Crystal & Space group & Case & Method & Calculated direct gap E$_g$,dir [eV] & experimental value \\
\hline
CdAs & Pbca, no. 61 & - & HSE06@PBE & 1.004 & - \\
ordered Hf$_{0.5}$Ti$_{0.5}$O$_2$ (100) surface & C2/m, no. 12 & film thickness 10.0 Å & PBE & 2.172 & - \\
WSSe & Cm & sheet, 1 layer & r²SCAN+rVV10 & 1.826 & WSSe (alloy, P63/mmc): optical gap 1.77 eV (1 layer, micro-photoluminescence peak) \\
hexagonal germania & - & - & PBEsol & 3.428 & band gap 6.6 eV (hexagonal, quartz type) \\